r2SCAN0 run on MnBr₂ (space group P-3m1) finished: enthalpy of formation = -1.50 eV/atom; vs measured: formation enthalpy -91 kcal/mol (298 K)
r2SCAN0 run on β-Bi₂Mo₂O₉ finished: enthalpy of formation = -1.76 eV/atom
DFT (PBE) run on SrMg₃SiN₄ (space group I4₁/a) finished: enthalpy of formation = -0.97 eV/atom
RPBE run on BiSbTeSe₂ (space group R3m) (remark: it relaxed far from the starting structure) finished: enthalpy of formation = -0.27 eV/atom
revPBE+D3 run on K2CuGa3Se6 (space group C2/c) finished: enthalpy of formation = -0.78 eV/atom
RPA run on L12 LaPd₃ (space group Pm-3m), at the r2SCAN geometry finished: enthalpy of formation = -0.79 eV/atom
r2SCAN+rVV10 run on Cs3As (space group P63cm) finished: enthalpy of formation = -0.47 eV/atom
PBE+D3 run on K₂PdSe₁₀ (space group Pbam) finished: enthalpy of formation = -0.37 eV/atom
RPBE run on GdPt₂ (space group Fd-3m) finished: enthalpy of formation = -1.08 eV/atom; vs measured: formation enthalpy -299.9 kJ/mol (powder, direct synthesis calorimetry)
optB86b-vdW run on YAuGe (space group P6₃mc) finished: enthalpy of formation = -0.89 eV/atom
revPBE+D3 run on SbTeI (space group C2/m) finished: enthalpy of formation = -0.22 eV/atom; vs measured: formation enthalpy -55.9 kJ/mol (at 298 K, by electromotive force measurements)
HSE06+D3 run on LaCuOSe (space group P4/nmm) finished: enthalpy of formation = -2.26 eV/atom